{"formula": "β-LiAsSe2", "xc": "PBE", "remark": "doubtful: it includes the strain energy of another functional's geometry", "ΔHf [eV/atom]": -0.55}
{"formula": "MgZnSe2", "sg": "P3m1", "xc": "MACE-MPA-0+D3(BJ) (machine-learned potential)", "ΔHf [eV/atom]": -0.95}
{"formula": "Fe5Mn", "sg": "P-3m1", "xc": "MACE-MPA-0 (machine-learned potential)", "ΔHf [eV/atom]": 0.09}
{"formula": "NbTa2MoS8", "sg": "P-6m2", "xc": "PBE+D3(BJ)", "ΔHf [eV/atom]": -1.11}
{"formula": "cubic SrZrO3", "sg": "Pm-3m", "xc": "WC", "remark": "doubtful: it includes the strain energy of another functional's geometry", "ΔHf [eV/atom]": -3.30, "experiment": "SrZrO3 (orthorhombic perovskite, Pnma): formation enthalpy = -1768 kJ/mol (powder, 298.15 K, emf third-law analysis combined with binary oxide data)"}
{"formula": "Pb2NbTiO6", "sg": "Pmm2", "xc": "MACE-MPA-0 (machine-learned potential)", "ΔHf [eV/atom]": -2.27}
{"formula": "Na2NCl", "sg": "P-6m2", "xc": "PBE", "ΔHf [eV/atom]": -0.84}
{"formula": "ordered W0.5Mo0.5N", "sg": "P3m1", "xc": "PET-OMat-S (machine-learned potential)", "ΔHf [eV/atom]": -0.39}
{"formula": "MoAg", "sg": "Cmme", "xc": "PBE", "ΔHf [eV/atom]": 0.26}
{"formula": "K2LaScTe4", "sg": "C2/m", "xc": "MACE-MPA-0+D3(BJ) (machine-learned potential)", "ΔHf [eV/atom]": -1.36}
{"formula": "SnMoTe4", "sg": "P3m1", "xc": "r²SCAN+rVV10", "ΔHf [eV/atom]": -0.02}
{"formula": "FeMn2Pt", "sg": "Pmmm", "xc": "PET-OMat-S (machine-learned potential)", "remark": "not the ground state", "ΔHf [eV/atom]": -0.09}
{"formula": "Ba2ZrPbO6", "sg": "P4/mmm", "xc": "LDA", "ΔHf [eV/atom]": -2.93}
{"formula": "CuSbS2", "sg": "Pnma", "xc": "optB88-vdW", "remark": "doubtful: it includes the strain energy of another functional's geometry", "ΔHf [eV/atom]": -0.36, "experiment": "formation enthalpy = -119 kJ/mol, or -0.308 eV/atom (298 K, EMF)"}
{"formula": "WZrC2", "sg": "P3m1", "xc": "r²SCAN+rVV10", "remark": "doubtful: it includes the strain energy of another functional's geometry", "ΔHf [eV/atom]": -0.10}
{"formula": "BiInSeTe2", "case": "two-dimensional crystal", "xc": "WC", "ΔHf [eV/atom]": -0.26}
{"formula": "In6PAs5", "sg": "P3m1", "xc": "PBEsol", "ΔHf [eV/atom]": -0.19}
{"formula": "Sr2TiNbO6", "sg": "I4/m", "xc": "PBE", "ΔHf [eV/atom]": -3.04}
{"formula": "In2GaAs3", "sg": "Imm2", "xc": "PBEsol", "ΔHf [eV/atom]": -0.23}
{"formula": "TaTiRu3Co3", "sg": "P4mm", "xc": "SCAN", "remark": "doubtful: it includes the strain energy of another functional's geometry", "ΔHf [eV/atom]": -0.15}
{"formula": "SnMoSe4", "sg": "P-6m2", "xc": "PET-OMAD-S (machine-learned potential)", "remark": "doubtful: it includes the strain energy of another functional's geometry", "ΔHf [eV/atom]": -0.32}
{"formula": "ZrV2Cu4Si6", "sg": "I4/mmm", "xc": "PBE", "ΔHf [eV/atom]": -0.34}
{"formula": "Ta3S2", "sg": "Aem2", "xc": "MACE-MPA-0 (machine-learned potential)", "ΔHf [eV/atom]": -0.75}
{"formula": "ordered In0.5Ga0.5N", "sg": "P-6m2", "xc": "LDA", "remark": "doubtful: it includes the strain energy of another functional's geometry", "ΔHf [eV/atom]": -0.16}